First-principles data

alpha-LiAlO2, sheared by +2.25% between the [0001] and [1-100] axes
functional: HSE06@PBE
theoretical bandgap: 8.28 eV

brucite MgH2O2 (P-3m1, #164), at a pressure of 6 GPa
functional: GW (G0W0 from PBE)
theoretical Eg^dir: 8.109 eV

ordered Si0.5Ge0.5 (P-3m1, #164), +1% (0001) biaxial strain
functional: GFN1-xTB (tight binding)
theoretical bandgap: 0.00 eV
observed: Si0.5Ge0.5 (alloy, amorphous): optical gap = 1.43 eV (film, hydrogenated a-Si,Ge:H, about 50 at.% Ge, magnetron sputtered, Tauc plot)

Be5Pd (F-43m, #216)
functional: PET-OMAD-S (machine-learned potential)
V/N: 8.8 Å^3/atom

TiTa2C3 (P-3m1, #164)
functional: r2SCAN
average DOS within approximately ±0.2 eV of the Fermi level: 0.295 states/eV per atom

MoSiC2 (P-4m2, #115)
functional: PBEsol
V/N: 11.6 Å^3/atom

AlB2N2P (P3m1, #156)
functional: PBEsol
bulk elastic modulus: 202 GPa

RuMo (P-6m2, #187)
functional: PBEsol
V/N: 14.3 Å^3/atom

PbSb2O6-type SrSb2O6
functional: PET-OMat-S (machine-learned potential)
V/N: 15.1 Å^3/atom
observed: volume = 14.35 Å³/atom (294 K, diffraction)

ZnO (F-43m, #216), at a pressure of 2 GPa
functional: PET-MAD-S 1.6+D3(BJ) (machine-learned potential)
average lattice thermal conductivity at room temperature: 63.66 W m⁻¹ K⁻¹
κl,avg (300 K, no isotope scattering): 72.98 W m⁻¹ K⁻¹
observed: ZnO (wurtzite, P63mc) at ambient pressure: thermal conductivity = 60 W/(m K) (300 K)

La2O2Se (P-3m1, #164), +2.25% axial strain along [0001] at fixed cross-section
functional: PBEsol
theoretical Eg^dir: 2.298 eV

greenockite (CdS)
functional: PET-MAD-S 1.6 (machine-learned potential)
V/N: 25.4 Å^3/atom
observed: volume = 25.12 Å³/atom (diffraction)